Calculated properties

crystal	space group	case	functional	remark	result	measured
FeO2Se2Ta	P2/m	-	LAK	doubtful: it includes the strain energy of another functional's geometry	formation enthalpy -1.37 eV per atom	-
C4CrTi2Zr	C2/m	+1% biaxial strain in the (001) plane	LDA	-	calculated energy band gap 0.00 eV	-
BiMn2O7V	Cm	-2% biaxial strain in the (001) plane	GGA-PBE	-	unit-cell parameter a 7.206 Å; lattice constant b 6.981 Å; lattice parameter c 5.467 Å; volumetric mass density 5.931 g cm⁻³; average nearest-neighbor distance 1.849 Å; shortest center-to-vertex distance in the Mn coordination polyhedron 1.883 Å	-
AlAsBiGa	I212121	+1% biaxial strain in the (001) plane	MACE-MPA-0 (machine-learned potential)	-	volume per atom 28.3 Å3/atom	-
CN2TeZn6	Pmn21	+3.6% biaxial strain in the (100) plane, other dimensions held	GGA-PBEsol	-	calculated minimum direct band gap 0.636 eV	-
ordered Ga0.5Al0.5Sb0.25As0.75	Fmm2	+3.6% shear strain between [001] and [010]	GFN1-xTB (tight binding)	-	strain energy 2.972 meV per atom; σ_shear 1.163 GPa	-
B2 MnNi	Pm-3m	-	GGA-PBE	not the ground state	formation enthalpy -0.04 eV per atom	-
Cu2O (copper(I) oxide)	R-3m	-	GGA-PBEsol	-	lowest zone-centre optic mode frequency (negative when imaginary) 72.65 cm-1	-
MgO6Zn5	Cm	+0.8% biaxial strain in the (001) plane	vdW-DF-cx	-	average electron effective mass 0.19 m_e	-
MoO6TaV2	R3	-1% uniaxial strain along [0001]	GGA-PBE	-	calculated energy band gap 0.00 eV	-
NbWGe2	Pmmm	at 3 GPa	SCAN	-	DOS within ~0.2 eV of E_F 0.529 states/eV per atom; ⟨v_F⟩ 6.770 10⁵ m/s	-
H2ZrTeO6	R-3	at 8 GPa	GLLB-SC	-	average electron effective mass 1.10 m_e	-
ordered Ga0.5Sc0.25In0.25N	P2/m	-	MACE-MPA-0 (machine-learned potential)	-	volume per atom 11.0 Å3/atom	-
BiF3	P63/mmc	-	SevenNet-0+D3(BJ) (machine-learned potential)	-	volume per atom 12.9 Å3/atom	BiF3 (Fm-3m): volume = 12.09 Å³/atom (295 K, diffraction)
LiNbO3	Cmcm	-	HSE06@PBE	-	calculated energy band gap 5.29 eV	LiNbO3 (R3c): band gap = 4.0 eV (approximate)
MnP-type palladium monogermanide	Pnma	-	r²SCAN	-	unit-cell parameter a 5.798 Å; lattice constant b 3.545 Å; lattice parameter c 6.285 Å; volumetric mass density 9.207 g cm⁻³; average nearest-neighbor distance 2.496 Å	a = 5.782, b = 3.481, c = 6.259 Å (diffraction, on the paper's own axes)
ordered Mg0.375Zn0.25Cd0.375Se	Pm	-	GGA-PBE	-	average electron effective mass 0.11 m_e	-
Ni2AgSn	F-43m	-	RPBE	-	volume per atom 15.8 Å3/atom	-
Ag5Cl2F3	R-3m	at 3 GPa	LDA	-	DOS within ~0.2 eV of E_F 0.227 states/eV per atom	-
InGaZnO4 (IGZO)	R3m	+2% biaxial strain in the (0001) plane	GGA-PBEsol	-	strain energy 6.944 meV per atom; mean in-plane normal stress in the tension-positive convention 4.784 GPa	-
AlV	P-6m2	-	PET-OMat-S (machine-learned potential)	-	volume per atom 14.6 Å3/atom	-
AlGaO3	R-3	-1.5% biaxial strain in the (0001) plane	GGA-PBEsol	-	calculated minimum direct band gap 3.985 eV	AlGaO3 (alloy, R-3c): band gap = 6.45 eV (film, XPS energy-loss onset)
fluorite-type AuIn2	-	-	GGA-PBEsol	without LO-TO splitting	highest-frequency Γ mode without LO–TO splitting 122 cm-1	-
ordered SnS1.5Se0.5	-	2D sheet	r²SCAN	doubtful	E_vac − E_VBM 6.21 eV	-
MnNaSb	P4/nmm	-2% uniaxial strain along [110]	GGA-PBEsol	-	calculated energy band gap 0.24 eV	-
O3PV	P4mm	at 5 GPa	r²SCAN+rVV10	-	magnetic moment per atom 0.25 μ_B/atom	-
tetragonal BaO2	I4/mmm	+3.6% shear strain between [001] and [100]	PBE0@PBE	-	calculated energy band gap 4.74 eV	-
orthorhombic barium chloride	Pnma	-	GGA-PBEsol	-	longest Ba bond length in the first coordination shell 3.531 Å	-
ordered TiVSi1.5Ge0.5	Pm	-2.4% uniaxial strain along [100]	rSCAN	-	DOS within ~0.2 eV of E_F 0.644 states/eV per atom	-
ordered Hf0.5Zr0.5O2	Pmmn	-	r²SCAN	-	calculated energy band gap 4.66 eV	-
cubic PTO	-	-	GGA-PBEsol	-	harmonic average of the effective mass of holes over crystal directions 0.416 m_e	-
CuSe (copper(II) selenide)	P4/nmm	-	PW91	doubtful: it includes the strain energy of another functional's geometry	relative energy vs. the P63/mmc polymorph 66.71 meV per atom	-